Calculated properties

Nb2Mo2O11 [R-3m], sheet, 2 layers by DFT (PBEsol) => IP 8.7 eV
SrHSBr [P63mc, #186], (11-20) surface, 4.7 Å film by r2SCAN meta-GGA => IP 6.6 eV
In2PBi [I-42d, #122], (110) surface, 6.7 Å film by r2SCAN meta-GGA => IP 4.7 eV
cesium yttrium manganese bromide CsYMnBr6 [P312, #149], (11-20) surface, 14.0 Å film by r2SCAN+rVV10 => IP 6.6 eV
lanthanum copper sulfide LaCuS2 [Pnma, #62], (100) surface, 21.5 Å film by r2SCAN+SOC => IP 5.2 eV
B2NAs [C2], sheet, 2 layers by r2SCAN+rVV10 => IP 5.5 eV
ZnGaAsS [R3m, #160], (11-20) surface, 17.6 Å film by SG4 => IP 5.1 eV
scandium zinc oxide Sc2Zn2O5 [P-3m1, #164], (10-10) surface, 8.3 Å film by HISS => IP 7.4 eV
indium gallium aluminum nitride InGa3Al2N6 [P31m, #157], (10-10) surface, 9.6 Å film by HSE06 hybrid DFT => IP 6.7 eV
Cd3HgS2Te2 [P3m1, #156], (11-20) surface, 10.9 Å film by AM05 => IP 5.2 eV
lithium hafnium chloride (Li2HfCl6), Se on the Cl site in a sheet, 1 in 24 by HSE06 hybrid DFT => IP 7.4 eV
dicopper tin trisulfide (Cu2SnS3) [Cmc21, #36], (100) surface, 11.4 Å film by DFT-LDA => IP 5.2 eV; vs experimental value: Cu2SnS3 (Cc): ionisation energy 5.18 eV (powder, photoemission yield spectroscopy)
Cs2MnF2Cl4 [I4/mmm, #139], (100) surface, 13.8 Å film by r2SCAN meta-GGA => IP 6.9 eV
lead cadmium telluride PbCd4Te5 [Imm2, #44], (100) surface, 9.2 Å film by HSE06 hybrid DFT => IP 5.3 eV
rubidium selenide Rb2Se5 [C2/m, #12], (010) surface, 17.0 Å film by r2SCAN meta-GGA => IP 4.5 eV
GeSi5 [P2/c, #13], (010) surface, 10.9 Å film, hydrogen-capped by DFT (PBEsol) (remark: doubtful: the cell's symmetry or starting geometry may have kept it from a lower structure) => IP 4.9 eV
In2Al3P5 [R3m], (11-20) surface, 8.0 Å film by PBEsol+D3(BJ) => IP 5.6 eV
NaHgPS4 [I-4, #82], (100) surface, 15.9 Å film by DFT (PBEsol) (remark: doubtful: the cells may differ in a second way, such as a distortion that only some of them made, so their differences needn't come from the stated change) => IP 5.5 eV
CaLaCuTe3 [P21/m], (010) surface, 6.4 Å film by HSE03 => IP 4.5 eV
MgHg2Zn2Te5 [I-4m2], (100) surface, 6.7 Å film by DFT (PBEsol) => IP 4.9 eV
Cs5F4Cl [C2/m, #12], (100) surface, 12.5 Å film by HISS => IP 5.9 eV
Ga2SSe2 [Cm, #8], (010) surface, 11.3 Å film by DFT (PBEsol) => IP 5.9 eV
Hf4S5SeTe2 [Pm, #6], 2D form, 1 layer by HSE06+D3 => IP 5.3 eV
La2OSe2 [Cmc21, #36], (110) surface, 12.0 Å film by DFT (PBEsol) => IP 5.0 eV